| Crystal | Symmetry | System | Method | Remark | Theoretical smallest direct gap [eV] | experimental value |
|---|---|---|---|---|---|---|
| (010) orthorhombic SnSiO$_{4}$ surface | Cmmm, #65 | t$_{film}$ = 6.5 Å | DFT-LDA | - | 1.433 | - |
| (11-20) trigonal Ga$_{2}$PAs surface | P3m1, #156 | t$_{film}$ = 3.9 Å | PBE0@PBE | - | 3.299 | GaP0.5As0.5 (alloy, F-43m): smallest direct gap = 2.04 eV (polycrystal, 1e+17 carriers per cm³, 300 K, electroreflectance) |
| monoclinic HfZrS$_{4}$ | P2/m, #10 | atomically thin sheet, 2L | optB88-vdW | - | 1.064 | - |
| zirconium orthogermanate | - | (001) surface slab, about 10 Å thick, with sulfur in place of the outermost oxygen | PBE0@PBE | - | 3.534 | - |
| monoclinic Ge$_{2}$SSe | P2$_{1}$/m, #11 | - | PBE0@PBE | - | 2.292 | Ge2SSe (alloy, Pnma): smallest direct gap = 1.38 eV (polarised absorption and photoreflectance) |
| (11-20) trigonal GaAl$_{2}$As$_{2}$P surface | P3m1, #156 | t$_{film}$ = 5.9 Å | HSE06@PBE | - | 1.203 | - |
| alpha-cristobalite silicon(IV) oxide | P4$_{3}$2$_{1}$2, #96 | - | GGA-PBE | - | 5.505 | SiO2 (P42/mnm): optical gap = 8.75 eV (single crystal, 290 K, optical absorption threshold) |
| NaGeI3 | P21/m | sheet, 1 layer | DFT-LDA | - | 2.838 | - |
| (110) tetragonal hafnium zirconate surface | I4$_{1}$/a, #88 | t$_{film}$ = 3.6 Å | HSE06@PBE | - | 5.640 | - |
| (100) monoclinic GaInAlN$_{3}$ surface | C2/m, #12 | t$_{film}$ = 15.0 Å | DFT-LDA | doubtful: the gap is so narrow that the bands may be crossed or inverted | 0.172 | - |
| (0001) beta-trigermanium tetranitride surface | P6$_{3}$/m, #176 | t$_{film}$ = 6.2 Å | GGA-PBE | - | 1.180 | - |
| hexagonal boron nitride | P-6m2, #187 | atomically thin sheet, 4L | HSE06@PBE | - | 5.838 | BN (hexagonal (layered), P63/mmc): smallest direct gap = 6.42 eV (film, 300 K, photocurrent excitation spectroscopy) |
| Cd3SSeTe(11-20) surface | P3m1, trigonal | 4.4 Å slab | HSE | - | 2.831 | - |
| (001) B1 magnesium telluride surface | - | t$_{film}$ = 14.9 Å | HSEsol | - | 1.546 | bulk MgTe (F-43m): band gap = 3.5 eV (quoted in the Experimental column of Table 1) |
| (010) monoclinic AgAlSSe surface | Cc, #9 | t$_{film}$ = 8.3 Å | PBE0@PBE | - | 3.624 | - |
| 3R-moly disulfide | R3m, #160 | - | HSE | - | 2.264 | - |